DFT results

Calculations on the PbAg (110) surface (Pm-3m, cubic) (thickness t = 15.5 Å) with WC (remark: doubtful: it includes the strain energy of another functional's geometry) yield a surface energy of 0.58 J/m2.
With DFT (PBE), we obtain for an O-on-C substitution in Mo2NbCN2 (P-6m2, hexagonal) (site fraction 1/4) a density of states within about 0.4 eV of the Fermi level of 0.407 states/eV per atom.
Calculations on the Cu3AgPt (11-20) surface (R3m, rhombohedral) (thickness t = 5.5 Å) with AM05 yield a work function of 4.24 eV.
Calculations on a neutral Ta vacancy in TaMo3N4 (P-3m1) (32-atom cell, from the pure elements) with PET-OMat-S (machine-learned potential) yield a formation energy of 0.68 eV.
Calculations on a free-standing 2D crystal of SnZrSe4 (C2/m, monoclinic) (2 monolayers) with r²SCAN+rVV10 yield a density of states within about 0.2 eV of the Fermi level of 0.176 states/eV per atom.
Calculations on Ti2ZrHfO8 (P-4m2, tetragonal) with DFT (PBEsol) yield a mean electronic relative permittivity of 6.808.
With RPBE, we obtain for Sb substituting for Si in TiSi2O6 (C222) (25% Sb) (remark: doubtful) a net spin moment of the cell of 1 μB.
Calculations on the CoMoTi (010) surface (Ima2, orthorhombic) (thickness t = 5.8 Å) with DFT (LDA) (remark: doubtful: it includes the strain energy of another functional's geometry) yield a surface energy of 3.27 J/m2.
With DFT (PBEsol), we obtain for BaSiN2 (Cmce, orthorhombic) a calculated band gap of 2.84 eV. As measured, it has an optical gap of 4.1 eV (roughly, at an unstated temperature).
Calculations on HfSnGeSiO8 (Imm2) with DFT (PBEsol) yield a bulk modulus of 216 GPa.
Calculations on Al2Mg3S6 (Pnnm, orthorhombic) with PET-MAD-S 1.6 (machine-learned potential) yield a bulk modulus of 53 GPa.
Calculations on SnZrTe4 (P-3m1, trigonal) with PBE+D3(BJ) yield a density of states within about 0.4 eV of the Fermi level of 0.424 states/eV per atom.